Calculated properties

Q: What does PBE+U give for NaLa4MnO8 (sodium lanthanum manganese oxide) (space group Cmmm, #65)?
A: The net moment is 0.00 μB/atom.

Q: What does DFT-PBEsol give for La2ScFeO6 (lanthanum scandium iron oxide) (space group R-3, #148) (at 10 GPa)?
A: The net moment is 0.10 μB/atom.

Q: What does DFT-PBEsol give for MnPtTe2 (manganese platinum telluride) (space group Imm2, #44) ((001) plane strained biaxially by +1.2%)?
A: The net moment is 0.88 μB/atom.

Task: estimate the DFT-PBEsol result for barium iron niobate (space group P4/mmm, #123) ((110) plane strained biaxially by -2%) (remark: not the ground state).
Answer: net moment 0.37 μB/atom

Q: What does DFT-HSE06 give for MgTi2O4 (magnesium titanium oxide) (space group Fd-3m, #227) (remark: doubtful)?
A: The net moment is 0.29 μB/atom.

Q: What does DFT-HSE06 give for copper tungstate (space group P-1, #2) ((010) plane strained biaxially by +3%)?
A: The net moment is 0.17 μB/atom.

Q: What does PBE+D3(BJ) give for Mo1 S2 Se2 V1 (space group P3m1, #156) ((0001) plane strained biaxially by -3%)?
A: The net moment is 0.13 μB/atom.

Task: estimate the DFT-PBE result for MgCoAu intermetallic (space group Amm2, #38) (at 2.5 GPa).
Answer: net moment 0.48 μB/atom

Task: estimate the DFT-PBE result for CdCoTe2 (cadmium cobalt telluride) (space group P-4m2, #115) (fixed CdMnTe2 cell).
Answer: net moment 0.00 μB/atom

Q: What does PBE+U give for In2MnFeO6 (space group P21/c)?
A: The net moment is 0.00 μB/atom.

Task: estimate the PBE+U result for Rb4Mg3MnF12 (rubidium magnesium manganese fluoride) (space group R-3m, #166).
Answer: net moment 0.25 μB/atom

Task: estimate the DFT-r2SCAN result for Mo2NiCo intermetallic (space group P3m1, #156).
Answer: net moment 0.39 μB/atom

Q: What does DFT-PBEsol give for gadolinium scandate (space group Pnma, #62) (+1.6% uniaxial strain parallel to [010])?
A: The net moment is 1.40 μB/atom.

As measured, Sc0.5Nb0.5Fe2 (alloy, P63/mmc) has a saturation moment per atom of 0.1433 μB (4 K, magnetometry).
Task: estimate the DFT-PBE result for ScNbFe4 intermetallic (space group P-6m2, #187).
Answer: net moment 0.97 μB/atom

Task: estimate the DFT (LDA) result for FePtPdNi intermetallic (space group Pmmm, #47) ((010) plane strained biaxially by -1.5%).
Answer: net moment 1.13 μB/atom

Task: estimate the DFT-PBE result for CoNiRh4S8 (space group F-43m).
Answer: net moment 0.07 μB/atom

Task: estimate the DFT-PBE result for Cs6Cr2O5 (cesium chromium oxide) (space group Cm, #8) (+1% uniaxial strain parallel to [100]).
Answer: net moment 0.31 μB/atom

Task: estimate the DFT-r2SCAN result for SrPbRu2O6 (strontium lead ruthenium oxide) (space group I-42m, #121).
Answer: net moment 0.41 μB/atom

Q: What does DFT-r2SCAN give for Fe7NiB4 (space group Amm2) (at 2.5 GPa)?
A: The net moment is 1.34 μB/atom.

Task: estimate the r2SCAN+rVV10 result for Fe1 H4 O4 Pt1 (space group P2/m, #10).
Answer: net moment 0.21 μB/atom

When FeSi0.5Ge0.5 (alloy, cubic FeSi type, P213) is measured, the saturation moment per atom is 0.1 μB (polycrystal, 5 K, spontaneous moment, SQUID magnetometry).
Q: What does DFT-r2SCAN give for Fe2 Ge1 Si1 (space group P-6m2, #187)?
A: The net moment is 0.87 μB/atom.

Task: estimate the DFT-PBEsol result for an isolated sheet of IrRuCl6 (iridium ruthenium chloride).
Answer: net moment 0.12 μB/atom

Task: estimate the PW91 result for MnFe3N (manganese iron nitride) (space group P4/mmm, #123).
Answer: net moment 1.85 μB/atom

Task: estimate the LDA+U result for copper diselenite (space group C2/c, #15) ((010) plane strained biaxially by -1.5%) (remark: not the ground state).
Answer: net moment 0.00 μB/atom

Q: What does DFT-r2SCAN give for CaLaCo2O6 (calcium lanthanum cobalt oxide) (space group Fm-3m, #225)?
A: The net moment is 0.41 μB/atom.

Task: estimate the DFT-r2SCAN result for antiperovskite Co3InN (ferromagnetic configuration).
Answer: net moment 0.65 μB/atom

When unstrained Ni0.75Au0.25 (alloy, Fm-3m) is measured, the saturation moment per atom is 0.32 μB (quenched solid solution, from saturation magnetisation extrapolated to 0 K).
Task: estimate the DFT-PBEsol result for Ni3Au (space group Imm2) (+1.5% biaxial strain in the (010) plane).
Answer: net moment 0.40 μB/atom

Q: What does LDA+U give for LiVO2 (lithium vanadium oxide) (space group P4/mmm, #123) (remark: not the ground state)?
A: The net moment is 0.50 μB/atom.

Q: What does DFT-r2SCAN give for Sr4Y2Fe2O9 (space group Fmmm)?
A: The net moment is 0.00 μB/atom.

Q: What does DFT-PBEsol give for L12 Ni3Ge (space group Pm-3m, #221) (fixed Ni3Mn cell)?
A: The net moment is 0.00 μB/atom.

Task: estimate the DFT-PBEsol result for Hf2TiVO8 (hafnium titanium vanadium oxide) (space group P-42m, #111).
Answer: net moment 0.08 μB/atom

Task: estimate the PW91 result for NaMnF4 (sodium manganese fluoride) (space group Cmmm, #65).
Answer: net moment 0.67 μB/atom